{"compound": "Mg₂Si₂PSbAs₂", "space_group": "C2, monoclinic", "system": "(001) biaxial strain, ε = +1.5%", "method": "DFT-PBEsol", "remark": "doubtful", "⟨ε∞⟩": 11.06, "static refractive index n(0) averaged over directions": 3.326}
{"compound": "Ti₂HfSiC₄", "space_group": "P3m1, trigonal", "method": "EV93", "remark": "doubtful", "⟨ε∞⟩": 14.91, "static refractive index n(0) averaged over directions": 3.861}
{"compound": "SiGe₅P₈", "space_group": "Cc, monoclinic", "method": "DFT-r2SCAN", "remark": "doubtful", "⟨ε∞⟩": 13.63, "static refractive index n(0) averaged over directions": 3.692}
{"compound": "zinc monoselenide", "system": "uniaxially strained by +3% along [001], zero transverse strain", "experiment": "unstrained ZnSe (F-43m): refractive index = 2.44 (in the infrared); unstrained ZnSe (cubic, F-43m): electronic permittivity = 5.9", "method": "DFT (LDA)", "remark": "doubtful", "⟨ε∞⟩": 7.617, "static refractive index n(0) averaged over directions": 2.760}
{"compound": "Cs₂AsBr₅", "space_group": "I4mm, tetragonal", "method": "DFT-PBEsol", "⟨ε∞⟩": 3.535, "static refractive index n(0) averaged over directions": 1.880, "signed birefringence (nε − nω)": -0.180}
{"compound": "Pb₂SrF₆", "space_group": "Immm, orthorhombic", "method": "N12", "⟨ε∞⟩": 2.793, "static refractive index n(0) averaged over directions": 1.671}
{"compound": "chalcopyrite silver gallium disulfide", "system": "[001] axis strained uniaxially by -0.75%", "experiment": "unstrained AgGaS2 (I-42d): electronic permittivity = 5.7 (optical reflectivity); unstrained AgGaS2 (chalcopyrite, I-42d): refractive index = 2.4", "method": "DFT-PBEsol", "remark": "doubtful", "⟨ε∞⟩": 7.575, "static refractive index n(0) averaged over directions": 2.752}
{"compound": "SrMg5Sb4", "space_group": "P-3m1", "method": "DFT-PBEsol", "remark": "doubtful", "⟨ε∞⟩": 12.05, "static refractive index n(0) averaged over directions": 3.471}
{"compound": "KBrCl2", "space_group": "P63/mmc", "method": "DFT-PBEsol", "⟨ε∞⟩": 2.624, "static refractive index n(0) averaged over directions": 1.620, "signed birefringence (nε − nω)": 0.567}
{"compound": "CuNaC₂", "space_group": "P4/mmm, tetragonal", "system": "[100] axis strained uniaxially by -1%", "method": "DFT-PBEsol", "remark": "doubtful", "⟨ε∞⟩": 4.921, "static refractive index n(0) averaged over directions": 2.218}
{"compound": "Zn₃Be₃TeSe₅", "space_group": "Cm, monoclinic", "method": "DFT-r2SCAN", "⟨ε∞⟩": 6.238, "static refractive index n(0) averaged over directions": 2.498}
{"compound": "foordite tin niobate", "system": "(001) biaxial strain, ε = -4.5%", "method": "r2SCAN+D3(BJ)-ATM", "⟨ε∞⟩": 6.467, "static refractive index n(0) averaged over directions": 2.543}
{"compound": "PdSrH₆", "space_group": "R3̄m, rhombohedral", "system": "[0001] axis strained uniaxially by -2.25%", "method": "DFT (LDA)", "⟨ε∞⟩": 5.730, "static refractive index n(0) averaged over directions": 2.394, "signed birefringence (nε − nω)": 0.106}
{"compound": "Ba2TiPbO6", "space_group": "Fm-3m", "method": "DFT (LDA)", "⟨ε∞⟩": 6.112, "static refractive index n(0) averaged over directions": 2.472, "signed birefringence (nε − nω)": 0.000}
{"compound": "Ag₃Rb₃Sb₂", "space_group": "R3̄m, rhombohedral", "system": "in the unit cell of Cs₃Ag₃Sb₂", "method": "DFT-PBEsol", "remark": "doubtful", "⟨ε∞⟩": 7.468, "static refractive index n(0) averaged over directions": 2.733}
{"compound": "BeBa₂N₂", "space_group": "I4/mmm, tetragonal", "system": "[100] axis strained uniaxially by -0.75%", "method": "DFT-PBEsol", "remark": "doubtful", "⟨ε∞⟩": 6.763, "static refractive index n(0) averaged over directions": 2.601}
{"compound": "Ca3NbVO8", "space_group": "Cm", "method": "DFT-PBEsol", "⟨ε∞⟩": 3.834, "static refractive index n(0) averaged over directions": 1.958}
{"compound": "ZrBaN₂", "space_group": "P4/nmm, tetragonal", "system": "pressurized to 12 GPa", "method": "DFT-PBEsol", "remark": "doubtful", "⟨ε∞⟩": 8.861, "static refractive index n(0) averaged over directions": 2.977}
{"compound": "Sc2InAlGaN5", "space_group": "Cm", "method": "DFT-PBEsol", "⟨ε∞⟩": 8.474, "static refractive index n(0) averaged over directions": 2.911}
{"compound": "TaLuN₂O", "space_group": "Pmc2₁, orthorhombic", "method": "r2SCAN+D3(BJ)-ATM", "⟨ε∞⟩": 7.715, "static refractive index n(0) averaged over directions": 2.777}
{"compound": "AuSiAs", "space_group": "R3m, rhombohedral", "method": "HLE16", "⟨ε∞⟩": 9.046, "static refractive index n(0) averaged over directions": 3.008}
{"compound": "PbB₂SeS₃", "space_group": "C2, monoclinic", "method": "DFT-PBEsol", "⟨ε∞⟩": 8.578, "static refractive index n(0) averaged over directions": 2.929}
{"compound": "LiSr2CuO4", "space_group": "P4/mmm", "method": "DFT-r2SCAN", "remark": "doubtful", "⟨ε∞⟩": 4.553, "static refractive index n(0) averaged over directions": 2.134}
{"compound": "VLi₂NaS₂Se₂", "space_group": "Cmm2, orthorhombic", "method": "DFT-PBEsol", "⟨ε∞⟩": 3.148, "static refractive index n(0) averaged over directions": 1.774}